Calculated properties

formula  symmetry  system  expt.  theory  remark  highest zone-center phonon [cm-1]
cupric oxide  P4₂/mmc  under uniaxial strain of -0.8% in the [100] direction  unstrained CuO (monoclinic (tenorite), C2/c): highest zone-centre phonon = 625 cm⁻¹ (powder, 300 K, Raman spectroscopy)  WC  without LO-TO splitting  547